Simulation summary

## VFeCo<sub>4</sub>Ga<sub>2</sub> (R-3m, #166)
r²SCAN results
volume: 11.7 A^3/atom

## SrZnPF (P4/nmm, #129)
r²SCAN results
volume: 18.1 A^3/atom
measured: volume = 18.31 Å³/atom (diffraction)

## Mg<sub>2</sub>Cd<sub>2</sub>TeS<sub>3</sub> (C2, #5)
HSEsol results
volume: 25.6 A^3/atom

## Ge<sub>3</sub>Sb<sub>2</sub>O<sub>9</sub> (P6<sub>3</sub>/m, #176)
HSE06+D3 results
volume: 14.7 A^3/atom
measured: volume = 14.83 Å³/atom (diffraction)

## Cu<sub>2</sub>ZnGeTeS<sub>3</sub> (Cm, #8)
r2SCAN+rVV10 results
volume: 20.2 A^3/atom

## MgGa2SiN4 (I-42m)
r2SCAN+rVV10 results
volume: 10.9 A^3/atom

## Ba<sub>4</sub>Ag<sub>2</sub>O<sub>7</sub> (P2<sub>1</sub>/c, #14)
r2SCAN+U results
volume: 17.2 A^3/atom

## CrAlB (Cmcm, #63)
r²SCAN results
volume: 10.1 A^3/atom

## Bi2O2Te (I4/mmm)
r²SCAN results
volume: 20.4 A^3/atom

## NaInTi(PO4)2(SO4) (Cc)
r²SCAN results
volume: 13.2 A^3/atom

## niobium nitride (NbN) (Fm-3m, #225)
r²SCAN results
volume: 10.7 A^3/atom
measured: volume = 10.50 Å³/atom (diffraction)

## spinel zinc chromite
r2SCAN+U results
volume: 10.3 A^3/atom
measured: volume = 10.32 Å³/atom (298 K, diffraction)